First-principles data

| Compound | Symmetry | System | Theory | Average volume per atom [Å³/atom] | experiment |
|---|---|---|---|---|---|
| rock-salt mercury(II) telluride | Fm-3m | - | MS2 | 26.9 | HgTe (F-43m): volume = 33.70 Å³/atom (diffraction) |
| hcp metallic rhodium | - | ε_[0001] = +1%, uniaxial | GFN1-xTB (tight binding) | 14.4 | unstrained Rh (Fm-3m): volume = 13.75 Å³/atom (diffraction) |
| Zn2SSe | P3m1 | - | PW91 | 21.6 | - |
| orthorhombic HfNbTi₂O₈ | Pmmm | (001) in-plane biaxial strain of -3.6% | GGA-PBEsol | 10.6 | - |
| orthorhombic Ni₃Cu₃Sn₂ | Amm2 | (001) in-plane biaxial strain of -1.5% | PET-OMat-S (machine-learned potential) | 13.4 | - |
| orthorhombic ScMoGa₂ | Pmm2 | (001) in-plane biaxial strain of +1% | PET-OMat-S (machine-learned potential) | 17.6 | - |
| WMo4 | I4/m | +1% biaxial strain in the (100) plane | EAM (force field) | 15.9 | - |
| Ti3MoSi8 | C222 | - | GGA-PBEsol | 13.6 | - |
| cuprite (dicopper oxide) | - | - | GGA-PBE | 13.5 | volume = 12.96 Å³/atom (diffraction) |
| rhombohedral ZrHfSiN | R3m | - | PET-MAD-S 1.6 (machine-learned potential) | 15.3 | - |
| SnGe8Si | Cm | -1.5% biaxial strain in the (001) plane | GGA-PBEsol | 23.1 | - |
| rhombohedral GeSiCSn | R3m | - | DFT-LDA | 17.7 | - |
| rhombohedral BiSb₃SeTe₅ | R3m | ε_[001] = -0.75%, uniaxial | PBE+D3(BJ) | 30.9 | - |
| rhombohedral ordered AlAs₀.₅Sb₀.₅ | R3m | ε_[0001] = -3%, uniaxial | GGA-PBEsol | 25.6 | - |
| zinc-blende cadmium(II) sulfide | - | - | GGA-PBEsol | 24.6 | volume = 24.81 Å³/atom (diffraction) |
| TaVN2 | P-6 | at 1.5 GPa | GGA-PBE | 10.5 | - |